Task: estimate the GGA-PBEsol result for Mg3ZnHg2O6 [C2].
Answer: direction-averaged hole mass mh (harmonic mean) 0.344 mₑ, Voigt–Reuss–Hill shear modulus 26.31 GPa, E_VRH 73.23 GPa, highest phonon frequency at q = 0 for the cell used in the calculation 541.8 cm-1 and mixing energy relative to MgZnO2 and MgHgO2 in the P-4m2 structure 5.390 meV/atom

Q: What does SevenNet-0 (machine-learned potential) give for Si3Ge [Imm2]?
A: The V/N is 21.3 A^3/atom.

Task: estimate the GGA-PBEsol result for a (101) slab of stishovite (SiO2) [P42/mnm] (6.8 Å film).
Answer: calculated minimum direct band gap 4.465 eV
When bulk SiO2 (P42/mnm) is measured, the optical gap is 8.75 eV (single crystal, 290 K, optical absorption threshold).

Task: estimate the GGA-PBEsol result for CuAu-ordered InGaSb2 (remark: doubtful: it includes the strain energy of another functional's geometry).
Answer: mixing energy relative to InSb and GaSb in the F-43m structure 15.24 meV/atom

Q: What does TPSS give for neutral antisite Hf on the Ti sublattice (site 1 of 2) in HfTi3O8 [Cmmm] (24-atom cell, from the pure elements) (remark: doubtful: it includes the strain energy of another functional's geometry)?
A: The formation energy E_f is -1.15 eV.

Task: estimate the GGA-PBEsol result for the (100) surface of PtNiSi2 [Pmn21] (7.0 Å film).
Answer: γ_surf 1.88 J m-2

Task: estimate the optB86b-vdW result for the (11-20) δ-WN surface (10.0 Å film).
Answer: E_vac − EF 4.69 eV
Experiment gives WN (phase not stated) a work function of 5 eV.

Q: What does GGA-PBEsol give for the (111) surface of Ru3Pt [Pm-3m] (4.4 Å film)?
A: The E_vac − EF is 5.27 eV.